Within rVV10, BaRuAs [P4/nmm] is found to have an elastic stiffness coefficient c33 of 29.51 GPa, an elastic stiffness coefficient c44 of 9.16 GPa, a Poisson's ratio (Voigt–Reuss–Hill average) of 0.243, a polycrystalline longitudinal sound velocity of 3.097 km/s, a transverse sound velocity vt of the polycrystalline aggregate of 1.806 km/s and an elastic-constant Debye temperature TD of 194.6 K.

the Sr-Ca-Co-Sn compound SrCaCo8Sn4 [#97] was studied in PBEsol+SOC, where its magnetic moment per atom equals 0.8 Bohr magnetons per atom.

Within EAM (force field), Ti2Fe3Al [P4/mmm] (+2% uniaxial strain along [001]) is found to have a strain energy Es of 0.569 meV per atom and a σ_uniaxial (tensile > 0) of 0.629 GPa.

Within EV93, the Mn-Ni-Zn-Cd compound MnNiZn4Cd2 [#123] is found to have a density of states N(E) averaged over approximately EF ± 0.2 eV of 0.383 states/eV per atom, a spin polarisation of the electronic states near the Fermi level of -14.40 % and a maximum atom-resolved spin moment of 3.339 μB.

the lanthanum yttrium oxide LaY2O4 [#63] was studied in SevenNet-0 (machine-learned potential) (remark: without LO-TO splitting), where its highest Γ-point phonon frequency equals 382 cm-1.

Within HSE06+D3, C2H6N10S2 [#2] (under biaxial strain of +1% in the (001) plane, other dimensions fixed) is found to have an average nearest-neighbour interatomic distance of 1.249 Å, a shortest center-to-vertex distance in the C coordination polyhedron of 1.327 Å and a d_max from C to its first coordination shell of 1.446 Å.

Within rVV10, BaGe3Te4 [#6] is found to have a formation energy from the elements of -0.5 eV per atom.

Within HSE06, the strontium manganese bromide Sr2MnBr6 [#148] (using the Ca2MnBr6 cell parameters) is found to have a maximum atom-resolved spin moment of 4.547 μB.

Within r²SCAN, the Ti-Al compound TiAl2 [#63] (using the TiSi2 cell parameters) is found to have a density of states N(E) averaged over approximately EF ± 0.2 eV of 0.484 states/eV per atom.

Within rMS-RPBEl, the Li-Yb-Cd compound LiYbCd [#187] (remark: 4f levels left out) is found to have a calculated bandgap of 0.0 eV.

Within GGA-PBEsol, the Mn-Ni-Zn compound MnNiZn2 [#139] (at 3 gigapascals) is found to have a calculated bandgap of 0.0 eV.

Within r²SCAN, the indium gallium aluminum antimonide In3GaAl3Sb7 [#160] (remark: doubtful: the gap is so narrow that the bands may be inverted) is found to have a hole effective mass mh* harmonically averaged over directions of 0.101 m_0.

the cobalt iridium germanide CoIr3Ge2 [#187] was studied in PBEsol+DMFT, where its largest paramagnetic-state d-shell local moment at long times equals 0.250 μB, its max. instantaneous d moment equals 1.440 μB and its QP mass enhancement equals 1.218.

AgCu2PSe4 [I-42m] was studied in PET-MAD-S 1.6+D3(BJ) (machine-learned potential), where its lowest zone-centre optic mode frequency (negative when imaginary) equals 22.99 cm-1.

A free-standing 2D crystal of B3GaN2P2 (+2% in-plane uniaxial strain perpendicular to the shortest lattice vector, other dimensions fixed) was studied in r²SCAN, where its calculated bandgap equals 1.9 eV.

In the lab, BaBiO3 (R-3) shows a volume of 16.52 Å³/atom (diffraction). Within MACE-MPA-0 (machine-learned potential), rhombohedral barium bismuthate is found to have an atomic volume of 17 Å^3/atom.